DFT results

DFT (r2SCAN) run on Li2SiN4S (space group I-4), temperature: 300 finished: lattice contribution to the thermal conductivity at room temperature, maximized over direction (Boltzmann equation, r2SCAN functional) = 40.97 W m⁻¹ K⁻¹, κL (avg., isotopically pure, 300 K, r2SCAN-BTE) = 38.03 W m⁻¹ K⁻¹, r2SCAN BTE 4ph share of heat-carrying phonon scattering at room temperature = 4.2 %, cutoff MFP giving half of the total lattice thermal conductivity at room temperature by the BTE with the r2SCAN meta-GGA = 69.0 nm, aa component of the lattice thermal conductivity tensor at room temperature (BTE with r2SCAN force constants) = 34.38 W m⁻¹ K⁻¹, r2SCAN lattice thermal conductivity κL in the b direction at room temperature from the phonon Boltzmann equation = 34.38 W m⁻¹ K⁻¹
DFT (r2SCAN) run on rhombohedral VCr3Si (space group R3m), temperature: 300 (remark: without scattering by spins) finished: lattice contribution to the thermal conductivity at room temperature, maximized over direction (Boltzmann equation, r2SCAN functional) = 61.06 W m⁻¹ K⁻¹, κL (avg., isotopically pure, 300 K, r2SCAN-BTE) = 68.66 W m⁻¹ K⁻¹, aa component of the lattice thermal conductivity tensor at room temperature (BTE with r2SCAN force constants) = 61.06 W m⁻¹ K⁻¹, r2SCAN lattice thermal conductivity κL in the b direction at room temperature from the phonon Boltzmann equation = 61.06 W m⁻¹ K⁻¹, κph ∥ c (300 K, BTE, r2SCAN) = 56.20 W m⁻¹ K⁻¹
DFT (r2SCAN) run on monoclinic La2CdPdO6 (space group P2_1/c) finished: lattice contribution to the thermal conductivity at room temperature, maximized over direction (Boltzmann equation, r2SCAN functional) = 3.15 W m⁻¹ K⁻¹
DFT (r2SCAN) run on cubic TaOsZnAl (space group F-43m), temperature: 300 finished: lattice contribution to the thermal conductivity at room temperature, maximized over direction (Boltzmann equation, r2SCAN functional) = 5.67 W m⁻¹ K⁻¹, κL (avg., isotopically pure, 300 K, r2SCAN-BTE) = 5.71 W m⁻¹ K⁻¹, r2SCAN BTE 4ph share of heat-carrying phonon scattering at room temperature = 9.7 %, cutoff MFP giving half of the total lattice thermal conductivity at room temperature by the BTE with the r2SCAN meta-GGA = 25.9 nm, aa component of the lattice thermal conductivity tensor at room temperature (BTE with r2SCAN force constants) = 5.67 W m⁻¹ K⁻¹, r2SCAN lattice thermal conductivity κL in the b direction at room temperature from the phonon Boltzmann equation = 5.67 W m⁻¹ K⁻¹
DFT (r2SCAN) run on DyTa3S6 (space group P6322), temperature: 300 finished: lattice contribution to the thermal conductivity at room temperature, maximized over direction (Boltzmann equation, r2SCAN functional) = 14.14 W m⁻¹ K⁻¹, κL (avg., isotopically pure, 300 K, r2SCAN-BTE) = 11.48 W m⁻¹ K⁻¹, r2SCAN BTE 4ph share of heat-carrying phonon scattering at room temperature = 6.6 %, cutoff MFP giving half of the total lattice thermal conductivity at room temperature by the BTE with the r2SCAN meta-GGA = 78.1 nm, aa component of the lattice thermal conductivity tensor at room temperature (BTE with r2SCAN force constants) = 14.14 W m⁻¹ K⁻¹, r2SCAN lattice thermal conductivity κL in the b direction at room temperature from the phonon Boltzmann equation = 14.14 W m⁻¹ K⁻¹
DFT (r2SCAN) run on magnesiochromite (magnesium chromite), temperature: 300 (remark: without scattering by spins) finished: lattice contribution to the thermal conductivity at room temperature, maximized over direction (Boltzmann equation, r2SCAN functional) = 54.72 W m⁻¹ K⁻¹, κL (avg., isotopically pure, 300 K, r2SCAN-BTE) = 55.71 W m⁻¹ K⁻¹, aa component of the lattice thermal conductivity tensor at room temperature (BTE with r2SCAN force constants) = 54.72 W m⁻¹ K⁻¹, r2SCAN lattice thermal conductivity κL in the b direction at room temperature from the phonon Boltzmann equation = 54.72 W m⁻¹ K⁻¹, κph ∥ c (300 K, BTE, r2SCAN) = 54.72 W m⁻¹ K⁻¹
DFT (r2SCAN) run on sphalerite zinc telluride, temperature: 300 finished: lattice contribution to the thermal conductivity at room temperature, maximized over direction (Boltzmann equation, r2SCAN functional) = 19.07 W m⁻¹ K⁻¹, κL (avg., isotopically pure, 300 K, r2SCAN-BTE) = 19.89 W m⁻¹ K⁻¹, r2SCAN BTE 4ph share of heat-carrying phonon scattering at room temperature = 23.0 %, cutoff MFP giving half of the total lattice thermal conductivity at room temperature by the BTE with the r2SCAN meta-GGA = 464.3 nm, aa component of the lattice thermal conductivity tensor at room temperature (BTE with r2SCAN force constants) = 19.07 W m⁻¹ K⁻¹, r2SCAN lattice thermal conductivity κL in the b direction at room temperature from the phonon Boltzmann equation = 19.07 W m⁻¹ K⁻¹; vs experimental value: thermal conductivity = 18 W/(m K) (300 K)
DFT (r2SCAN) run on Li3Be3As2P (space group Cmme) finished: lattice contribution to the thermal conductivity at room temperature, maximized over direction (Boltzmann equation, r2SCAN functional) = 5.92 W m⁻¹ K⁻¹
DFT (r2SCAN) run on orthorhombic ordered Mg0.375Zn0.625O (space group Pmn2_1), temperature: 300 finished: lattice contribution to the thermal conductivity at room temperature, maximized over direction (Boltzmann equation, r2SCAN functional) = 29.52 W m⁻¹ K⁻¹, κL (avg., isotopically pure, 300 K, r2SCAN-BTE) = 25.51 W m⁻¹ K⁻¹, r2SCAN BTE 4ph share of heat-carrying phonon scattering at room temperature = 8.3 %, cutoff MFP giving half of the total lattice thermal conductivity at room temperature by the BTE with the r2SCAN meta-GGA = 70.5 nm, aa component of the lattice thermal conductivity tensor at room temperature (BTE with r2SCAN force constants) = 29.52 W m⁻¹ K⁻¹, r2SCAN lattice thermal conductivity κL in the b direction at room temperature from the phonon Boltzmann equation = 12.72 W m⁻¹ K⁻¹
DFT (r2SCAN) run on CuAu-ordered GaAlAs2 (space group P-4m2), temperature: 300 finished: lattice contribution to the thermal conductivity at room temperature, maximized over direction (Boltzmann equation, r2SCAN functional) = 45.21 W m⁻¹ K⁻¹, κL (avg., isotopically pure, 300 K, r2SCAN-BTE) = 43.88 W m⁻¹ K⁻¹, r2SCAN BTE 4ph share of heat-carrying phonon scattering at room temperature = 10.0 %, cutoff MFP giving half of the total lattice thermal conductivity at room temperature by the BTE with the r2SCAN meta-GGA = 240.9 nm, aa component of the lattice thermal conductivity tensor at room temperature (BTE with r2SCAN force constants) = 45.21 W m⁻¹ K⁻¹, r2SCAN lattice thermal conductivity κL in the b direction at room temperature from the phonon Boltzmann equation = 45.21 W m⁻¹ K⁻¹; vs experimental value: Al0.5Ga0.5As (alloy, F-43m): thermal conductivity = 11 W/(m K) (alloy)
DFT (r2SCAN) run on tetragonal ordered GaSb0.5P0.5 (space group I-42d) finished: lattice contribution to the thermal conductivity at room temperature, maximized over direction (Boltzmann equation, r2SCAN functional) = 28.50 W m⁻¹ K⁻¹
r²SCAN+rVV10 run on orthorhombic K2NaAgAl4S8 (space group P2_12_12_1), temperature: 300 finished: lattice contribution to the thermal conductivity at room temperature, maximized over direction (Boltzmann equation, r2SCAN functional) = 0.81 W m⁻¹ K⁻¹, κL (avg., isotopically pure, 300 K, r2SCAN-BTE) = 0.71 W m⁻¹ K⁻¹, r2SCAN BTE 4ph share of heat-carrying phonon scattering at room temperature = 19.4 %, cutoff MFP giving half of the total lattice thermal conductivity at room temperature by the BTE with the r2SCAN meta-GGA = 3.6 nm, aa component of the lattice thermal conductivity tensor at room temperature (BTE with r2SCAN force constants) = 0.76 W m⁻¹ K⁻¹, r2SCAN lattice thermal conductivity κL in the b direction at room temperature from the phonon Boltzmann equation = 0.54 W m⁻¹ K⁻¹
DFT (r2SCAN) run on rhombohedral Y2ThGe4Si8O4 (space group R-3m), temperature: 300 finished: lattice contribution to the thermal conductivity at room temperature, maximized over direction (Boltzmann equation, r2SCAN functional) = 20.65 W m⁻¹ K⁻¹, κL (avg., isotopically pure, 300 K, r2SCAN-BTE) = 16.68 W m⁻¹ K⁻¹, r2SCAN BTE 4ph share of heat-carrying phonon scattering at room temperature = 5.6 %, cutoff MFP giving half of the total lattice thermal conductivity at room temperature by the BTE with the r2SCAN meta-GGA = 47.9 nm, aa component of the lattice thermal conductivity tensor at room temperature (BTE with r2SCAN force constants) = 20.65 W m⁻¹ K⁻¹, r2SCAN lattice thermal conductivity κL in the b direction at room temperature from the phonon Boltzmann equation = 20.65 W m⁻¹ K⁻¹
DFT (r2SCAN) run on orthorhombic La2SnS5 (space group Pbam), temperature: 300 finished: lattice contribution to the thermal conductivity at room temperature, maximized over direction (Boltzmann equation, r2SCAN functional) = 3.43 W m⁻¹ K⁻¹, κL (avg., isotopically pure, 300 K, r2SCAN-BTE) = 2.20 W m⁻¹ K⁻¹, r2SCAN BTE 4ph share of heat-carrying phonon scattering at room temperature = 9.0 %, cutoff MFP giving half of the total lattice thermal conductivity at room temperature by the BTE with the r2SCAN meta-GGA = 13.9 nm, aa component of the lattice thermal conductivity tensor at room temperature (BTE with r2SCAN force constants) = 1.76 W m⁻¹ K⁻¹, r2SCAN lattice thermal conductivity κL in the b direction at room temperature from the phonon Boltzmann equation = 1.37 W m⁻¹ K⁻¹
DFT (r2SCAN) run on Be3GePN5 (space group P1), temperature: 300 finished: lattice contribution to the thermal conductivity at room temperature, maximized over direction (Boltzmann equation, r2SCAN functional) = 72.26 W m⁻¹ K⁻¹, κL (avg., isotopically pure, 300 K, r2SCAN-BTE) = 73.72 W m⁻¹ K⁻¹, r2SCAN BTE 4ph share of heat-carrying phonon scattering at room temperature = 1.4 %, cutoff MFP giving half of the total lattice thermal conductivity at room temperature by the BTE with the r2SCAN meta-GGA = 227.0 nm, aa component of the lattice thermal conductivity tensor at room temperature (BTE with r2SCAN force constants) = 69.08 W m⁻¹ K⁻¹, r2SCAN lattice thermal conductivity κL in the b direction at room temperature from the phonon Boltzmann equation = 63.90 W m⁻¹ K⁻¹
r²SCAN+rVV10 run on Pt2SiS6 (space group C2/m) finished: lattice contribution to the thermal conductivity at room temperature, maximized over direction (Boltzmann equation, r2SCAN functional) = 63.77 W m⁻¹ K⁻¹
r²SCAN+rVV10 run on zinc-blende ZnPo, temperature: 300 finished: lattice contribution to the thermal conductivity at room temperature, maximized over direction (Boltzmann equation, r2SCAN functional) = 10.83 W m⁻¹ K⁻¹, κL (avg., isotopically pure, 300 K, r2SCAN-BTE) = 10.99 W m⁻¹ K⁻¹, r2SCAN BTE 4ph share of heat-carrying phonon scattering at room temperature = 44.4 %, cutoff MFP giving half of the total lattice thermal conductivity at room temperature by the BTE with the r2SCAN meta-GGA = 236.2 nm, aa component of the lattice thermal conductivity tensor at room temperature (BTE with r2SCAN force constants) = 10.83 W m⁻¹ K⁻¹, r2SCAN lattice thermal conductivity κL in the b direction at room temperature from the phonon Boltzmann equation = 10.83 W m⁻¹ K⁻¹
DFT (r2SCAN) run on orthorhombic PtSn3O8 (space group Cmmm), temperature: 300 finished: lattice contribution to the thermal conductivity at room temperature, maximized over direction (Boltzmann equation, r2SCAN functional) = 49.09 W m⁻¹ K⁻¹, κL (avg., isotopically pure, 300 K, r2SCAN-BTE) = 39.37 W m⁻¹ K⁻¹, r2SCAN BTE 4ph share of heat-carrying phonon scattering at room temperature = 5.7 %, cutoff MFP giving half of the total lattice thermal conductivity at room temperature by the BTE with the r2SCAN meta-GGA = 82.8 nm, aa component of the lattice thermal conductivity tensor at room temperature (BTE with r2SCAN force constants) = 32.39 W m⁻¹ K⁻¹, r2SCAN lattice thermal conductivity κL in the b direction at room temperature from the phonon Boltzmann equation = 31.57 W m⁻¹ K⁻¹
DFT (r2SCAN) run on orthorhombic SrPt2As2 (space group Pbcn), temperature: 300 finished: lattice contribution to the thermal conductivity at room temperature, maximized over direction (Boltzmann equation, r2SCAN functional) = 7.88 W m⁻¹ K⁻¹, κL (avg., isotopically pure, 300 K, r2SCAN-BTE) = 6.29 W m⁻¹ K⁻¹, r2SCAN BTE 4ph share of heat-carrying phonon scattering at room temperature = 4.6 %, cutoff MFP giving half of the total lattice thermal conductivity at room temperature by the BTE with the r2SCAN meta-GGA = 44.4 nm, aa component of the lattice thermal conductivity tensor at room temperature (BTE with r2SCAN force constants) = 7.88 W m⁻¹ K⁻¹, r2SCAN lattice thermal conductivity κL in the b direction at room temperature from the phonon Boltzmann equation = 6.27 W m⁻¹ K⁻¹
r²SCAN+rVV10 run on monoclinic Cd2In4Sn2AsP7 (space group Cm), temperature: 300 finished: lattice contribution to the thermal conductivity at room temperature, maximized over direction (Boltzmann equation, r2SCAN functional) = 21.88 W m⁻¹ K⁻¹, κL (avg., isotopically pure, 300 K, r2SCAN-BTE) = 21.34 W m⁻¹ K⁻¹, r2SCAN BTE 4ph share of heat-carrying phonon scattering at room temperature = 21.9 %, cutoff MFP giving half of the total lattice thermal conductivity at room temperature by the BTE with the r2SCAN meta-GGA = 354.8 nm, aa component of the lattice thermal conductivity tensor at room temperature (BTE with r2SCAN force constants) = 21.18 W m⁻¹ K⁻¹, r2SCAN lattice thermal conductivity κL in the b direction at room temperature from the phonon Boltzmann equation = 20.30 W m⁻¹ K⁻¹
r²SCAN+rVV10 run on orthorhombic NaYSnTe3 (space group Imm2), temperature: 300 finished: lattice contribution to the thermal conductivity at room temperature, maximized over direction (Boltzmann equation, r2SCAN functional) = 3.28 W m⁻¹ K⁻¹, κL (avg., isotopically pure, 300 K, r2SCAN-BTE) = 1.91 W m⁻¹ K⁻¹, r2SCAN BTE 4ph share of heat-carrying phonon scattering at room temperature = 17.6 %, cutoff MFP giving half of the total lattice thermal conductivity at room temperature by the BTE with the r2SCAN meta-GGA = 10.5 nm, aa component of the lattice thermal conductivity tensor at room temperature (BTE with r2SCAN force constants) = 1.51 W m⁻¹ K⁻¹, r2SCAN lattice thermal conductivity κL in the b direction at room temperature from the phonon Boltzmann equation = 3.28 W m⁻¹ K⁻¹
DFT (r2SCAN) run on Y2SiO4(CO3) (space group P-1) finished: lattice contribution to the thermal conductivity at room temperature, maximized over direction (Boltzmann equation, r2SCAN functional) = 5.62 W m⁻¹ K⁻¹
DFT (r2SCAN) run on xenotime-type scandium arsenate, temperature: 300 finished: lattice contribution to the thermal conductivity at room temperature, maximized over direction (Boltzmann equation, r2SCAN functional) = 11.73 W m⁻¹ K⁻¹, κL (avg., isotopically pure, 300 K, r2SCAN-BTE) = 10.20 W m⁻¹ K⁻¹, r2SCAN BTE 4ph share of heat-carrying phonon scattering at room temperature = 7.0 %, cutoff MFP giving half of the total lattice thermal conductivity at room temperature by the BTE with the r2SCAN meta-GGA = 25.0 nm, aa component of the lattice thermal conductivity tensor at room temperature (BTE with r2SCAN force constants) = 9.41 W m⁻¹ K⁻¹, r2SCAN lattice thermal conductivity κL in the b direction at room temperature from the phonon Boltzmann equation = 9.41 W m⁻¹ K⁻¹
DFT (r2SCAN) run on orthorhombic La3AlTe6 (space group Cmc2_1), temperature: 300 finished: lattice contribution to the thermal conductivity at room temperature, maximized over direction (Boltzmann equation, r2SCAN functional) = 1.49 W m⁻¹ K⁻¹, κL (avg., isotopically pure, 300 K, r2SCAN-BTE) = 1.40 W m⁻¹ K⁻¹, r2SCAN BTE 4ph share of heat-carrying phonon scattering at room temperature = 5.5 %, cutoff MFP giving half of the total lattice thermal conductivity at room temperature by the BTE with the r2SCAN meta-GGA = 46.3 nm, aa component of the lattice thermal conductivity tensor at room temperature (BTE with r2SCAN force constants) = 1.49 W m⁻¹ K⁻¹, r2SCAN lattice thermal conductivity κL in the b direction at room temperature from the phonon Boltzmann equation = 1.22 W m⁻¹ K⁻¹
r²SCAN+rVV10 run on rhombohedral LaCo4Sn3Sb9 (space group R3), temperature: 300 finished: lattice contribution to the thermal conductivity at room temperature, maximized over direction (Boltzmann equation, r2SCAN functional) = 4.36 W m⁻¹ K⁻¹, κL (avg., isotopically pure, 300 K, r2SCAN-BTE) = 4.09 W m⁻¹ K⁻¹, r2SCAN BTE 4ph share of heat-carrying phonon scattering at room temperature = 8.0 %, cutoff MFP giving half of the total lattice thermal conductivity at room temperature by the BTE with the r2SCAN meta-GGA = 61.0 nm, aa component of the lattice thermal conductivity tensor at room temperature (BTE with r2SCAN force constants) = 3.91 W m⁻¹ K⁻¹, r2SCAN lattice thermal conductivity κL in the b direction at room temperature from the phonon Boltzmann equation = 3.91 W m⁻¹ K⁻¹
DFT (r2SCAN) run on zinc-blende boron phosphide, temperature: 300 finished: lattice contribution to the thermal conductivity at room temperature, maximized over direction (Boltzmann equation, r2SCAN functional) = 469.38 W m⁻¹ K⁻¹, κL (avg., isotopically pure, 300 K, r2SCAN-BTE) = 522.78 W m⁻¹ K⁻¹, r2SCAN BTE 4ph share of heat-carrying phonon scattering at room temperature = 2.0 %, cutoff MFP giving half of the total lattice thermal conductivity at room temperature by the BTE with the r2SCAN meta-GGA = 633.1 nm, aa component of the lattice thermal conductivity tensor at room temperature (BTE with r2SCAN force constants) = 469.38 W m⁻¹ K⁻¹, r2SCAN lattice thermal conductivity κL in the b direction at room temperature from the phonon Boltzmann equation = 469.38 W m⁻¹ K⁻¹; vs experimental value: thermal conductivity = 490 W/(m K) (295 K, time-domain thermoreflectance)
r²SCAN+rVV10 run on AlGe2Si2As (space group P3m1), temperature: 300 finished: lattice contribution to the thermal conductivity at room temperature, maximized over direction (Boltzmann equation, r2SCAN functional) = 97.37 W m⁻¹ K⁻¹, κL (avg., isotopically pure, 300 K, r2SCAN-BTE) = 113.35 W m⁻¹ K⁻¹, r2SCAN BTE 4ph share of heat-carrying phonon scattering at room temperature = 13.2 %, cutoff MFP giving half of the total lattice thermal conductivity at room temperature by the BTE with the r2SCAN meta-GGA = 558.6 nm, aa component of the lattice thermal conductivity tensor at room temperature (BTE with r2SCAN force constants) = 97.37 W m⁻¹ K⁻¹, r2SCAN lattice thermal conductivity κL in the b direction at room temperature from the phonon Boltzmann equation = 97.37 W m⁻¹ K⁻¹
r²SCAN+rVV10 run on TlCuSe4 (space group Pna21) finished: lattice contribution to the thermal conductivity at room temperature, maximized over direction (Boltzmann equation, r2SCAN functional) = 0.50 W m⁻¹ K⁻¹
DFT (r2SCAN) run on monoclinic Be2GeO4 (space group Pc), temperature: 300 finished: lattice contribution to the thermal conductivity at room temperature, maximized over direction (Boltzmann equation, r2SCAN functional) = 58.76 W m⁻¹ K⁻¹, κL (avg., isotopically pure, 300 K, r2SCAN-BTE) = 55.13 W m⁻¹ K⁻¹, r2SCAN BTE 4ph share of heat-carrying phonon scattering at room temperature = 2.0 %, cutoff MFP giving half of the total lattice thermal conductivity at room temperature by the BTE with the r2SCAN meta-GGA = 264.8 nm, aa component of the lattice thermal conductivity tensor at room temperature (BTE with r2SCAN force constants) = 53.09 W m⁻¹ K⁻¹, r2SCAN lattice thermal conductivity κL in the b direction at room temperature from the phonon Boltzmann equation = 43.32 W m⁻¹ K⁻¹
DFT (r2SCAN) run on monoclinic europium orthosilicate (space group P2_1/c), temperature: 300 (remark: without scattering by spins) finished: lattice contribution to the thermal conductivity at room temperature, maximized over direction (Boltzmann equation, r2SCAN functional) = 2.03 W m⁻¹ K⁻¹, κL (avg., isotopically pure, 300 K, r2SCAN-BTE) = 1.67 W m⁻¹ K⁻¹, aa component of the lattice thermal conductivity tensor at room temperature (BTE with r2SCAN force constants) = 1.48 W m⁻¹ K⁻¹, r2SCAN lattice thermal conductivity κL in the b direction at room temperature from the phonon Boltzmann equation = 2.03 W m⁻¹ K⁻¹, κph ∥ c (300 K, BTE, r2SCAN) = 1.47 W m⁻¹ K⁻¹
DFT (r2SCAN) run on AlTi3Si3O12N (space group R3), temperature: 300 finished: lattice contribution to the thermal conductivity at room temperature, maximized over direction (Boltzmann equation, r2SCAN functional) = 9.97 W m⁻¹ K⁻¹, κL (avg., isotopically pure, 300 K, r2SCAN-BTE) = 8.64 W m⁻¹ K⁻¹, r2SCAN BTE 4ph share of heat-carrying phonon scattering at room temperature = 3.0 %, cutoff MFP giving half of the total lattice thermal conductivity at room temperature by the BTE with the r2SCAN meta-GGA = 65.8 nm, aa component of the lattice thermal conductivity tensor at room temperature (BTE with r2SCAN force constants) = 7.93 W m⁻¹ K⁻¹, r2SCAN lattice thermal conductivity κL in the b direction at room temperature from the phonon Boltzmann equation = 7.93 W m⁻¹ K⁻¹
DFT (r2SCAN) run on B4 magnesium selenide, temperature: 300 finished: lattice contribution to the thermal conductivity at room temperature, maximized over direction (Boltzmann equation, r2SCAN functional) = 26.63 W m⁻¹ K⁻¹, κL (avg., isotopically pure, 300 K, r2SCAN-BTE) = 26.75 W m⁻¹ K⁻¹, r2SCAN BTE 4ph share of heat-carrying phonon scattering at room temperature = 18.8 %, cutoff MFP giving half of the total lattice thermal conductivity at room temperature by the BTE with the r2SCAN meta-GGA = 85.6 nm, aa component of the lattice thermal conductivity tensor at room temperature (BTE with r2SCAN force constants) = 23.14 W m⁻¹ K⁻¹, r2SCAN lattice thermal conductivity κL in the b direction at room temperature from the phonon Boltzmann equation = 23.14 W m⁻¹ K⁻¹